With HSE, we obtain for BeMnO2 [I-42d] (on the lattice of BeMgO2) a largest local spin magnetic moment μ_spin of 4.495 μ_B.

With r2SCAN+rVV10, we obtain for Mg5CoNi2O8 [P4/mmm] (remark: not the ground state) a largest local spin magnetic moment μ_spin of 2.632 μ_B.

With r²SCAN, we obtain for CrSiO3 [Pmma] (on the lattice of ZnSiO3) a largest local spin magnetic moment μ_spin of 3.692 μ_B.

Calculations on FePO4 [I41/a] (at 6 GPa) with HSE12 yield a largest local spin magnetic moment μ_spin of 4.292 μ_B. In experiments on FePO4 (Pnma), the ordered moment is 4.15 μB (for Fe, at 2 K, by neutron diffraction, on a powder).

Calculations on VGaF3 [Pm-3m] (-1% biaxial strain in the (001) plane) with r2SCAN+rVV10 yield a largest local spin magnetic moment μ_spin of 2.342 μ_B, a ΔE vs. the undeformed cell of 1.802 meV atom⁻¹ and a direction-averaged in-plane stress σ_ip (positive for tension) of -2.148 GPa.

With GGA-PBEsol, we obtain for Ca2AlCrF10 [P-1] (at 6 GPa) a largest local spin magnetic moment μ_spin of 2.692 μ_B.

With GGA-PBEsol, we obtain for Na3Mn2BiO6 [C2] (+2.25% biaxial strain in the (001) plane, other dimensions held) a largest local spin magnetic moment μ_spin of 3.485 μ_B, a ΔE vs. the undeformed cell of 8.726 meV atom⁻¹ and a direction-averaged in-plane stress σ_ip (positive for tension) of 5.205 GPa.

Calculations on GdCdAsO [P4/nmm] (-2.4% biaxial strain in the (001) plane) with HSE yield a largest local spin magnetic moment μ_spin of 6.849 μ_B.

Calculations on wolframite-type NiMoO4 [P2/c] (at 5 GPa) with HSE yield a largest local spin magnetic moment μ_spin of 1.718 μ_B. In the lab, NiMoO4 (C2/m) at ambient pressure shows an ordered moment of 1.45 μB (for Ni, 1.5 K, neutron powder diffraction).

With r²SCAN, we obtain for perovskite KUO3 a largest local spin magnetic moment μ_spin of 1.081 μ_B. As measured, it has an ordered moment of 0.2 μB (for U, roughly, at a low temperature, by neutron diffraction, on a powder).

With PBEsol+SOC, we obtain for VAu [Pm-3m] a largest local spin magnetic moment μ_spin of 1.962 μ_B and a largest single-atom μ_orb (magnitude) of 0.015 μ_B.

Calculations on NdCuSn3 [I4mm] with rMS-RPBEl (remark: not the ground state) yield a largest local spin magnetic moment μ_spin of 3.230 μ_B.

With M06-SX, we obtain for CrCo2PdN [P4/mmm] a largest local spin magnetic moment μ_spin of 3.014 μ_B.

Calculations on Ag2CoI4 [P-42m] (spins up-up-down) with GGA-PBEsol yield a largest local spin magnetic moment μ_spin of 2.293 μ_B and an energy referenced to the solution from a parallel initial spin alignment of -6.020 meV per Co atom.

With N12-SX, we obtain for C12H12Br2Cl2CuN2 [P-1] (+3% biaxial strain in the (001) plane) a largest local spin magnetic moment μ_spin of 0.598 μ_B.

Calculations on CoIn2TiO6 [R3] with HSE yield a largest local spin magnetic moment μ_spin of 2.704 μ_B.